{"compound": "CdAs", "space_group": "Pbca", "method": "r2SCAN+rVV10", "bulk elastic modulus [GPa]": 62}
{"compound": "CoGeTe", "space_group": "P21/c", "method": "hybrid DFT (HSE06)", "calculated Eg (direct) [eV]": 1.00, "experiment": "CoGeTe (orthorhombic, Pbca): band gap 0.6 eV (approximate)"}
{"compound": "Nb3V3O8", "space_group": "Cm", "method": "r2SCAN+U", "V/N [A^3/atom]": 11}
{"compound": "TeSe3", "space_group": "P3121", "system": "carriers: holes, per-atom: 0.1", "method": "DFT (r2SCAN)", "superconducting critical temperature Tc at a hole concentration of 0.1 per atom in r2SCAN [K]": 3.0, "anisotropic Tc at a doping of 0.1 holes per atom (r2SCAN) [K]": 3.0, "e-ph coupling parameter for 0.1 doped holes per atom using the r²SCAN functional": 0.79, "logarithmic average phonon frequency ω_log at 0.1 holes per atom in r2SCAN [meV]": 6.0}
{"compound": "Mn5Fe4Ge2Se5", "space_group": "I4/mmm", "method": "DFT (r2SCAN)", "calculated band-gap energy [eV]": 0.0}
{"compound": "Fe2Ni", "space_group": "I4/mmm", "method": "DFT (r2SCAN)", "magnetic moment per atom [μ_B/atom]": 2.1}
{"compound": "alpha-TbB3O6", "method": "PBEsol, at 300 K with vibrations", "atomic volume at 300 K with phonon contributions (PBEsol) [A^3/atom]": 9.66, "experiment": "volume 9.72 Å³/atom (293 K, diffraction)"}
{"compound": "Li3MgGeP3 (010) surface", "space_group": "Cm", "method": "DFT (r2SCAN)", "IP [eV]": 4.9}
{"compound": "FeAl3O6", "space_group": "R3", "method": "r2SCAN+U", "shear elastic modulus [GPa]": 139, "elastic modulus [GPa]": 351}
{"compound": "HgBeTe2", "space_group": "I-42d", "method": "r2SCAN+rVV10", "V/N [A^3/atom]": 28}
{"compound": "CoBe7", "space_group": "Fm-3m", "method": "DFT (r2SCAN)", "V/N [A^3/atom]": 8}
{"compound": "AcMgSb2", "space_group": "Pbcm", "method": "DFT (r2SCAN)", "√⟨v_F²⟩ [10⁵ m/s]": 8.01, "Drude plasma frequency for E ∥ a [eV]": 0.80, "plasma frequency ωp along b [eV]": 1.10, "c-axis plasma frequency [eV]": 4.92, "Drude plasma frequency anisotropy ratio at the r2SCAN level (largest over second largest of the three axes)": 4.5}
{"compound": "MgO2", "space_group": "P-6m2", "method": "DFT (r2SCAN)", "shear elastic modulus [GPa]": 59, "elastic modulus [GPa]": 155}
{"compound": "NaLiPdH6", "space_group": "F-43m", "method": "hybrid DFT (HSE06)", "calculated Eg (direct) [eV]": 4.71}
{"compound": "half-Heusler ZrPtSn", "method": "r2SCAN with the gap of HSE06, with independent particles", "film k at 365 nm": 3.41, "thin-film refractive index (n) at λ = 365 nm": 3.64}
{"compound": "α-MoB2", "space_group": "P6/mmm", "method": "DFT (r2SCAN)", "V/N [A^3/atom]": 9, "experiment": "volume 8.27 Å³/atom (diffraction)"}
{"compound": "Mg2PbN", "space_group": "R-3m", "method": "DFT (r2SCAN)", "formation energy from the elements [eV atom⁻¹]": -0.5}
{"compound": "Zn2Ge5N8", "space_group": "P21/m", "method": "DFT (r2SCAN)", "magnetic moment per atom [μ_B/atom]": 0.0}
{"compound": "In2SbTe", "space_group": "P4/mmm", "system": "spin-orbit: if heavy", "method": "the Boltzmann equation for a metal (r2SCAN, scaled by Ziman's formula, with PBEsol's spin-orbit correction)", "ρph(77 K) from Ziman's formula (r2SCAN, with any SOC correction) [uOhm cm]": 4.81}
{"compound": "Nb2IrAl3 (20-21) surface", "space_group": "P63/mmc", "method": "DFT (PBEsol)", "E_surf [J/m2]": 2.3}
{"compound": "NaCuO2", "space_group": "C2/m", "method": "BSE on r2SCAN", "O K-edge linear dichroism [Mb]": 5.09, "energy of the first O K-edge peak below the conduction band minimum (BSE) [eV]": 1.7}
{"compound": "AcSeS (221) surface", "space_group": "Pnma", "method": "DFT (r2SCAN)", "E_surf [J/m2]": 0.6}
{"compound": "Sn7Te2Cl10", "space_group": "P1", "method": "r2SCAN+rVV10", "V/N [A^3/atom]": 29}
{"compound": "GeWO4 (201) surface", "space_group": "P213", "method": "r2SCAN+U", "E_surf [J/m2]": 0.2}